FeCu4Si2S7 in C2
functional: LDA
remark: not the ground state
highest spin magnetic moment among all atomic sites: 3.014 μ_B

chalcopyrite ZnGeP2 in I-42d, -1% biaxial strain in the (110) plane
functional: r2SCAN
volume per atom: 19.6 Å^3/atom
lab value: unstrained ZnGeP2 (I-42d): volume = 20.05 Å³/atom (diffraction)

manganese gallium vanadium selenide (Mn3GaVSe8) in R3m, +0.5% biaxial strain parallel to (0001)
functional: r²SCAN-L
remark: doubtful
total magnetic moment per atom: 0.54 μ_B/atom

LiZr4In in Cmmm
functional: PBEsol
calculated electronic band gap: 0.00 eV